ordered ScHf₀.₅Zr₁.₅Al₃ [#1] by r2SCAN => crystal density 5.093 g/cm³, ⟨dNN⟩ 2.966 Å, a-axis lattice constant 7.953 Å, lattice constant b 7.954 Å, c 8.573 Å
Cu₉Au₂PtNi₃ [#8] by PBEsol => crystal density 11.92 g/cm³, ⟨dNN⟩ 2.505 Å, a-axis lattice constant 4.569 Å, lattice constant b 7.922 Å, c 10.40 Å, lattice angle β of the conventional cell 98.35 deg
delafossite CuInO2 [R-3m] by PBEsol => crystal density 6.380 g/cm³, ⟨dNN⟩ 1.915 Å, a-axis lattice constant 3.310 Å, c 17.31 Å, Cu-site bond length averaged over the 2 nearest neighbours 1.824 Å; vs measured: a = 3.29, c = 17.39 Å (3-layer polytype, powder)
Ni₂Pt₂Co₃Pd₃ [#99] by PBEsol => crystal density 13.06 g/cm³, ⟨dNN⟩ 2.597 Å, a-axis lattice constant 2.651 Å, c 18.16 Å, Pd-site bond length averaged over the 8 nearest neighbours 2.612 Å
Sn₂TiSSe₅ [#156] by r²SCAN+rVV10 => crystal density 5.340 g/cm³, ⟨dNN⟩ 2.633 Å, a-axis lattice constant 3.727 Å, c 18.40 Å, Ti-site bond length averaged over the 6 nearest neighbours 2.547 Å
Be₂CaNa₂F₈ [#166] by HSE06 => crystal density 2.919 g/cm³, ⟨dNN⟩ 1.708 Å, a-axis lattice constant 5.266 Å, c 18.20 Å, Ca-site bond length averaged over the 6 nearest neighbours 2.351 Å
TaAg3 [P-6m2] by PBEsol => crystal density 12.40 g/cm³, ⟨dNN⟩ 2.853 Å, a-axis lattice constant 2.853 Å, c 9.588 Å, Ag-site bond length averaged over the 12 nearest neighbours 2.878 Å
Ti₂Sr₂As₂OF₂ [#139] by r2SCAN => crystal density 4.938 g/cm³, ⟨dNN⟩ 2.374 Å, a-axis lattice constant 4.042 Å, c 19.55 Å, As-site bond length averaged over the 4 nearest neighbours 2.703 Å; vs measured: a = 4.049 Å
IrBr₂I₂ [#65] by r²SCAN+D3(BJ) => crystal density 6.999 g/cm³, ⟨dNN⟩ 2.554 Å, a-axis lattice constant 8.242 Å, lattice constant b 8.828 Å, c 3.951 Å, Ir-site bond length averaged over the 6 nearest neighbours 2.603 Å
Al₂Hf₆O [#164] by r2SCAN => crystal density 11.51 g/cm³, ⟨dNN⟩ 2.407 Å, a-axis lattice constant 6.184 Å, c 4.969 Å, average first-shell bond length around the Hf site 2.237 Å
Al₃Ag₄MgCa₂ [#115] by r2SCAN => crystal density 4.798 g/cm³, ⟨dNN⟩ 2.749 Å, a-axis lattice constant 4.408 Å, c 10.99 Å, average first-shell bond length around the Al site 2.624 Å
NaCl-type GaTe, uniaxial [001] strain of -0.75% by r2SCAN => crystal density 6.530 g/cm³, ⟨dNN⟩ 2.908 Å, minimum first-shell distance around Te 2.908 Å, longest Te–X distance (X = first-shell neighbor) 2.937 Å, ⟨ε⊥⟩ 0.244 %; vs measured: unstrained GaTe (monoclinic, C2/m): density = 5.44 g/cm³
MgSb₂O₆ [#162] by HSE06 => crystal density 5.742 g/cm³, ⟨dNN⟩ 2.009 Å, a-axis lattice constant 5.168 Å, c 4.548 Å, Sb-site bond length averaged over the 6 nearest neighbours 1.987 Å; vs measured: a = 5.116, c = 4.538 Å (powder XRD); MgSb2O6 (bystromite, P42/mnm): density = 5.7 g/cm³ (natural mineral)
ordered NbSnS₃.₅Se₀.₅ [#156] by r²SCAN+D3(BJ) => crystal density 4.712 g/cm³, ⟨dNN⟩ 2.545 Å, a-axis lattice constant 3.469 Å, c 24.58 Å, Sn-site bond length averaged over the 6 nearest neighbours 2.571 Å
MnLa₃Mg [#221] by r2SCAN => crystal density 5.486 g/cm³, ⟨dNN⟩ 2.878 Å, a-axis lattice constant 5.315 Å, Mn-site bond length averaged over the 6 nearest neighbours 2.657 Å
Sn₃Ni₂Au [#194] by r2SCAN => crystal density 9.928 g/cm³, ⟨dNN⟩ 2.572 Å, a-axis lattice constant 4.077 Å, c 15.58 Å, Ni-site bond length averaged over the 8 nearest neighbours 2.610 Å